We ran DFT (PBEsol) on Y2Si3O3N4 [P-421m] and found that its calculated smallest valence-to-conduction band separation at the same k-point is 3.40 eV.
We ran r2SCAN meta-GGA on Mg3Zr4Si2 [Amm2] and found that its compression modulus is 78 GPa.
When the (110) surface of TiPd2Be [Fm-3m] is calculated with r2SCAN meta-GGA, the work function Φ is 4.34 eV.
When Hg4Ti6Ta4O25 [P2/c] is calculated with r2SCAN+U, the calculated smallest valence-to-conduction band separation at the same k-point is 1.33 eV.
When Cs2UO4 (cesium uranate) [I4/mmm] is calculated with r2SCAN meta-GGA, the formation enthalpy is -2.84 eV atom⁻¹. In experiments on Cs2UO4 (I4/mmm), the formation enthalpy is -1927.1 kJ/mol (powder, 298.15 K, from sulphate cycle, solution calorimetry).
We ran r2SCAN meta-GGA on Ca3GdCuPd11O16 [Cm] and found that its formation enthalpy is -1.41 eV atom⁻¹.
When the (001) surface of NiCu4Be4Tl [P4/nmm] is calculated with r2SCAN meta-GGA, the surface energy per unit area is 0.39 J/m².
We ran r2SCAN+rVV10 on a (0001)-oriented surface of MgAs2O6 [P-31m] and found that its surface energy per unit area is 1.26 J/m².
When SiAsSe [Pnna] is calculated with r2SCAN+rVV10, the magnetic moment per atom is 0.00 Bohr magnetons per atom.
We ran r2SCAN+rVV10 on the (10-11) surface of Mg3Si2Se6 [P-31c] and found that its surface energy per unit area is 0.75 J/m².
When TiTa4N5 [R-3m] is calculated with r2SCAN meta-GGA, the calculated density is 13.32 g/cm3, the E_compound − E_competing phases is 24 meV atom⁻¹, the cohesive energy of the solid is 7.50 eV atom⁻¹ and the D(EF) is 0.10 per eV per atom.
When InOCl (indium oxychloride) [Pmmn] is calculated with rev-vdW-DF2, the calculated density is 4.64 g/cm3 and the E_compound − E_competing phases is -5 meV atom⁻¹. As measured, it has a density of 4.64 g/cm³.
We ran DFT (PBEsol) on C54-titanium disilicide and found that its compression modulus is 153 GPa. In the lab, it shows a bulk modulus of 148.9 GPa (single crystal, Hill average of Nakamura's measured elastic constants).
We ran r2SCAN+rVV10 on Na2In2SiSe6 [Cc] and found that its average volume per atom is 27.9 Å^3/atom.
When BaCaSn [Pnma] is calculated with r2SCAN meta-GGA, the magnetic moment per atom is 0.00 Bohr magnetons per atom.
We ran r2SCAN meta-GGA on Ba3NTe [Pm-3m] and found that its calculated density is 5.58 g/cm3, its E_compound − E_competing phases is 144 meV atom⁻¹, its cohesive energy of the solid is 3.70 eV atom⁻¹ and its D(EF) is 0.48 per eV per atom.
When Fe7PtZr8F48 [C2/m] is calculated with r2SCAN+U (remark: the magnetic order is undecided), the highest magnetic moment on any atom is 3.50 μ_B, the magnetic polarization J is 0.05 T and the FM stabilisation energy against the most favourable competing order is -0.8 meV per magnetic atom.
We ran r2SCAN+rVV10 on a (310)-oriented surface of Sr4AcAsSe4 [I4/m] and found that its surface energy per unit area is 0.55 J/m².
When CuZn6AlTe2S6 [Cm] is calculated with r2SCAN meta-GGA, the formation enthalpy is -0.81 eV atom⁻¹.
We ran r2SCAN+rVV10 on Mg4Sc5In3S16 [P2] and found that its formation enthalpy is -1.68 eV atom⁻¹.
We ran r2SCAN meta-GGA on a (11-20)-oriented surface of Ag8HfNb7O24 [R3] and found that its surface energy per unit area is 0.99 J/m².
When BeZr4Ta2Br12 [P-1] is calculated with r2SCAN+rVV10, the average volume per atom is 25.9 Å^3/atom.
We ran DFT (PBEsol) on a (001)-oriented surface of SiS2 (silicon disulfide) [P42/nmc] and found that its ionization energy is 5.53 eV.
We ran r2SCAN meta-GGA on a (001)-oriented surface of In33Bi31O [Pm] and found that its H2O adsorption energy ΔE_ads in the molecular state from r2SCAN is -0.18 eV.